HgTe (P63/mmc)
functional: LDA
mean atomic volume: 32.6 Å^3/atom
experiment: HgTe (F-43m): volume = 33.85 Å³/atom (diffraction)

trigonal Ag9InAuBi (P3m1, trigonal)
functional: AM05
mean atomic volume: 18.3 Å^3/atom

InGaSb2 (P1), Cm order with 58% unlike pairs
functional: PET-MAD-S 1.6+D3(BJ) (machine-learned potential)
mean atomic volume: 31.4 Å^3/atom

AlN (F-43m), +1.5% uniaxial strain along [111]
functional: PET-OMat-S (machine-learned potential)
mean atomic volume: 10.8 Å^3/atom
experiment: unstrained AlN (P63mc): volume = 10.43 Å³/atom (diffraction)

rhombohedral HgMnS2 (R3m, rhombohedral)
functional: PBEsol
remark: not the ground state
mean atomic volume: 23.1 Å^3/atom

tetragonal K2AgFeH6 (P4/mmm, tetragonal)
functional: PET-OMat-S (machine-learned potential)
mean atomic volume: 12.3 Å^3/atom

trigonal Li3Ag3PAs (P3m1, trigonal), at 5 GPa
functional: PBEsol
mean atomic volume: 15.2 Å^3/atom

rutile MgF2 (P42/mnm), -0.5% biaxial strain in the (001) plane
functional: PBEsol
mean atomic volume: 10.8 Å^3/atom
experiment: unstrained MgF2 (P42/mnm): volume = 10.87 Å³/atom (diffraction)

trigonal MoSSe (P3m1, trigonal), -1.5% biaxial strain in the (0001) plane
functional: GFN1-xTB (tight binding)
remark: doubtful: it relaxed to a cell whose proportions differ from the given one's by over 8%
mean atomic volume: 18.5 Å^3/atom

trigonal LiCuIBr (P3m1, trigonal)
functional: PET-MAD-S 1.6 (machine-learned potential)
mean atomic volume: 26.6 Å^3/atom

YSc2N3 (C2/m), +0.5% biaxial strain in the (001) plane
functional: MACE-MPA-0+D3(BJ) (machine-learned potential)
mean atomic volume: 12.5 Å^3/atom

Fe4CoPdNi2 (Amm2), +1.5% biaxial strain in the (001) plane
functional: PET-OMat-S (machine-learned potential)
mean atomic volume: 12.2 Å^3/atom

tetragonal IrMn (P4/mmm, tetragonal)
functional: SevenNet-0 (machine-learned potential)
remark: not the ground state
mean atomic volume: 13.0 Å^3/atom
experiment: volume = 13.53 Å³/atom (diffraction)

trigonal BaSr2Zr3O9 (P-3m1, trigonal)
functional: MACE-MPA-0+D3(BJ) (machine-learned potential)
mean atomic volume: 14.8 Å^3/atom

rhombohedral ZnSnO3 (R3c, rhombohedral), -2.4% biaxial strain in the (0001) plane
functional: rev-vdW-DF2
mean atomic volume: 11.5 Å^3/atom

trigonal In2GaScAs4 (P3m1, trigonal)
functional: PBEsol
mean atomic volume: 26.8 Å^3/atom